First-principles data

According to r²SCAN, Cu4TlTeSe2 (P4/mmm, No. 123) has a modulus of elasticity in shear of 19 GPa and an E of 50 GPa.
According to r²SCAN, GaPdAs (F-43m, No. 216) has a bulk elastic modulus of 112 GPa.
At the r2SCAN+rVV10 level, SnAl2CdN4 (Pmn21, No. 31) shows a bulk elastic modulus of 173 GPa.
At the r²SCAN level, Al3Ga3SrBa3O12Te (R3, No. 146) shows a net magnetization of 0.00 μ_B/atom.
At the HSE06 level, Tl4CaO3 (R-3m) (carriers: both) shows a minimum vertical separation between the two lowest conduction bands near the CBM (HSE06) of 0.91 eV, a min[E_CB2(k) − E_CB1(k)] for k near the CBM (HSE06, up to 5 eV) of 0.91 eV, a mh* in the lightest direction (HSE06) of 0.50 mₑ, a HSE06-calculated hole mass mh along the highest-mass direction of 1.29 mₑ, a HSE06 density-of-states hole mass mdh of 2.80 mₑ and an assured HSE06 hole DOS effective mass of 2.80 mₑ.
According to r²SCAN, the (10-12) surface of YIrH6 (P3221) has an ionization potential (IP) of 6.38 eV.
According to PBE0, ZnLuRbF6 (Pnma, No. 62) (remark: without LO-TO splitting) has a highest-frequency Γ mode without LO–TO splitting of 509 1/cm.
According to r²SCAN, PtIr3YCa (R3m, No. 160) has a computed E_gap of 0.00 eV.
At the r2SCAN+rVV10 level, BaLiN (P42/mmc, No. 131) shows a bulk elastic modulus of 49 GPa.
According to r²SCAN, Pd2MgLa (Fm-3m, No. 225) has a net magnetization of 0.00 μ_B/atom.
According to rev-vdW-DF2, Au5Sb2 (R-3m, No. 166) has a ΔHf of 0.04 eV atom⁻¹.
At the Boltzmann equation in r2SCAN+U level, V6Ni4Bi2Ag3NaO24 (C2/c, No. 15) (temperature: 200) (remark: without scattering by spins) shows a κl,avg (200 K, phonon BTE, r2SCAN+U) of 1.16 W/m·K, a κ_lat along the lowest-conductivity axis (T = 200 K, BTE, r²SCAN+U) of 1.13 W/m·K and a κL,max/κL,min at 200 K from the r²SCAN+U phonon BTE of 1.04.
At the r²SCAN level, AlAgMg (113) (Cmcm, No. 63) shows a surface energy per unit area of 0.99 J/m².
At the r²SCAN level, Zr7NbW (R3) shows a net magnetization of 0.00 μ_B/atom.
At the r2SCAN+rVV10 level, Bi3K2RbS6 (P-3m1, No. 164) shows a bulk elastic modulus of 45 GPa.
According to r2SCAN+rVV10, RbTe2 (I4/mmm, No. 139) has a volume per atom of 39.8 A^3/atom.
At the r2SCAN+U level, Rh15FeO24 (P1, No. 1) shows a volume per atom of 10.3 A^3/atom.
At the r2SCAN+U level, LaLuTi2O7 (P21) shows a volume per atom of 12.1 A^3/atom.
According to r²SCAN, Ni7CoB8 (Cmm2, No. 35) has a volume per atom of 7.9 A^3/atom.
At the Boltzmann equation in PET-MAD, on a structure that the potential relaxed and DFT didn't level, Zn2InPSe2 (P3m1) (temperature: 300) shows a mean lattice thermal conductivity κL at 300 K (BTE, machine learning potential) of 13.89 W/m·K, a lattice thermal conductivity (LTC) along the highest-LTC direction, MLFF-based BTE, 300 K of 14.74 W/m·K, a lattice thermal conductivity along the least conductive direction at 300 K (BTE, machine-learned potential) of 12.18 W/m·K, a ratio of κL along the most conductive direction to that along the least conductive at 300 K (Boltzmann transport, ML interatomic potential) of 1.21, a κL,avg (300 K, isotopically pure, BTE, MLIP) of 14.45 W/m·K and a MLIP-BTE average phonon linewidth normalized by frequency at 300 K of 0.78 %.
At the r²SCAN level, Ba(IO3)2 (Pa-3) shows a modulus of elasticity in shear of 5 GPa and an E of 12 GPa.
At the HSE06 level, NbTlO2F2 (Cc, No. 9) shows a computed minimum direct band gap of 4.14 eV.
According to r²SCAN, Mo3Fe2CuN (Fd-3m) has a bulk elastic modulus of 253 GPa.
At the r²SCAN level, AlMn3 (Pm-3m, No. 221) shows a net magnetization of 0.00 μ_B/atom.
At the G0W0 from r2SCAN level, Al2Ta4C5 (P-3m1, No. 164) (start: r²SCAN) shows a τe at 2 eV (G₀W₀) of 10.4 fs, a G0W0 electron inelastic mean free path at 2 eV of 5.5 nm, a G0W0 hole lifetime at 2 eV of 11.5 fs, an inelastic mean free path (IMFP) of 2 eV holes from G₀W₀ of 5.3 nm and a G0W0 electron inelastic mean free path at 5 eV of 1.1 nm.
According to r²SCAN, r-boron monosulfide has a net magnetization of 0.00 μ_B/atom.
In the lab, Cu2O (Pn-3m) shows a shear modulus of 10.35 GPa (Cu2O type, Hill average from single-crystal elastic constants, ultrasonic pulse) and a Young's modulus of 30.12 GPa (cuprite). According to r2SCAN+U, copper(I) oxide (Cu2O) (Pn-3m, No. 224) has a modulus of elasticity in shear of 5 GPa and an E of 15 GPa.
In experiments on Fe2CuS3 (Pnma), the volume is 18.68 Å³/atom (diffraction). At the r²SCAN level, Fe2CuS3 (Cmc21, No. 36) shows a volume per atom of 18.4 A^3/atom.
At the r²SCAN level, TiYOF5 (I4mm, No. 107) shows a ΔHf of -3.94 eV atom⁻¹.
According to r2SCANh, of the electrons alone, at long wavelengths, ordered Mg0.5Zn0.5In2GeN4 (Pc, No. 7) has a refractive index anisotropy (Δn) of 0.041 and an optical index n of 2.412.
At the HSE06 level, MoHg3O4 (C2/c, No. 15) shows a computed E_gap of 1.10 eV.
According to r2SCAN+rVV10, Ba3O2 (P4/nmm, No. 129) (remark: the magnetic order is undecided) has a net magnetization of 0.03 μ_B/atom.